DFT results

* W5Ge3Si7 in Fmm2, +0.75% biaxial strain in the (001) plane: MACE-MPA-0 (machine-learned potential) cell volume per atom 14.2 Å^3/atom
* GaP, -2% uniaxial strain along [110]: PET-OMat-S (machine-learned potential) cell volume per atom 20.6 Å^3/atom; vs experiment: unstrained GaP (F-43m): volume = 20.24 Å³/atom (diffraction)
* Ge: GGA-PBEsol cell volume per atom 22.8 Å^3/atom; vs experiment: volume = 22.63 Å³/atom (298 K, diffraction)
* Nb2S5 in #139: GGA-PBEsol cell volume per atom 33.5 Å^3/atom
* HfTiO2 in #166, at 15 GPa: GGA-PBEsol cell volume per atom 9.9 Å^3/atom
* rock-salt SnSe in Fm-3m: GGA-PBE cell volume per atom 27.6 Å^3/atom; vs experiment: volume = 27.27 Å³/atom (diffraction)
* w-BN in P63mc, +2% biaxial strain in the (11-20) plane: PBEsol+D3(BJ) cell volume per atom 6.0 Å^3/atom; vs experiment: unstrained BN (F-43m): volume = 5.91 Å³/atom (diffraction)
* Si2CGe in I-42d, +1% biaxial strain in the (001) plane: r²SCAN cell volume per atom 15.1 Å^3/atom
* Ba2ZrTiO6 in Fm-3m, started as Fm-3m: WC cell volume per atom 13.6 Å^3/atom
* LaYCo4P4 in #12, +2% biaxial strain in the (001) plane: GGA-PBE cell volume per atom 15.2 Å^3/atom
* Li2SbNbO6 in P4/mmm: MACE-MPA-0 (machine-learned potential) cell volume per atom 12.5 Å^3/atom
* Zn2In2O5 in #194, +2% biaxial strain in the (0001) plane: PBEsol+D3 cell volume per atom 13.2 Å^3/atom
* Fe2Ni5 in C2/m, +1.5% biaxial strain in the (001) plane: SevenNet-l3i5 (machine-learned potential) cell volume per atom 11.1 Å^3/atom
* WMoSi4 in #3: GGA-PBEsol cell volume per atom 13.3 Å^3/atom
* Al8NAs4Sb3 in #156: PET-OMAD-S (machine-learned potential) cell volume per atom 23.3 Å^3/atom
* Ga5P3As2 in #160: PET-OMAD-S (machine-learned potential) cell volume per atom 21.1 Å^3/atom
* GeGa2Te4 in #166, at 1.5 GPa: r2SCAN+D3(BJ) cell volume per atom 26.0 Å^3/atom
* WMoS2Se2 in #164, -1% uniaxial strain along [1-100]: PBE+D3(BJ) cell volume per atom 18.4 Å^3/atom
* Ti2VTa2C5 in #166, -0.75% biaxial strain in the (0001) plane: r²SCAN cell volume per atom 10.2 Å^3/atom
* Cs2PbF6 in #225: PET-OMAD-S (machine-learned potential) cell volume per atom 21.9 Å^3/atom
* CoNi6Cu in #123, -1.6% uniaxial strain along [001]: MACE-MPA-0 (machine-learned potential) cell volume per atom 11.0 Å^3/atom
* SbB2N3 in #194: rev-vdW-DF2 cell volume per atom 12.6 Å^3/atom
* TaWRe in #38: MACE-MPA-0 (machine-learned potential) cell volume per atom 16.3 Å^3/atom
* AuCuSn2 in R-3, +2% biaxial strain in the (0001) plane: LDA cell volume per atom 20.4 Å^3/atom
* BaSbCl in Cc, +0.5% uniaxial strain along [010]: GGA-PBE cell volume per atom 38.1 Å^3/atom
* Ge2ZrHfO6 in #123: MACE-MPA-0 (machine-learned potential) cell volume per atom 14.1 Å^3/atom
* Hf2NbN3 in #164: GGA-PBE cell volume per atom 11.4 Å^3/atom
* Sr2NbSnO6 in #123: GGA-PBEsol cell volume per atom 13.4 Å^3/atom
* CaPd2P2 in #139, +1% biaxial strain in the (001) plane: PET-OMat-S (machine-learned potential) cell volume per atom 17.1 Å^3/atom
* hexagonal Co2Ge: r²SCAN cell volume per atom 11.2 Å^3/atom
* α-AlH3, -1.5% biaxial strain in the (10-10) plane: GGA-PBEsol cell volume per atom 7.8 Å^3/atom; vs experiment: unstrained AlH3 (Pnnm): volume = 9.52 Å³/atom (293 K, diffraction)
* Hf4CoIr3Sb4 in #215, +1.5% uniaxial strain along [111]: r²SCAN cell volume per atom 20.3 Å^3/atom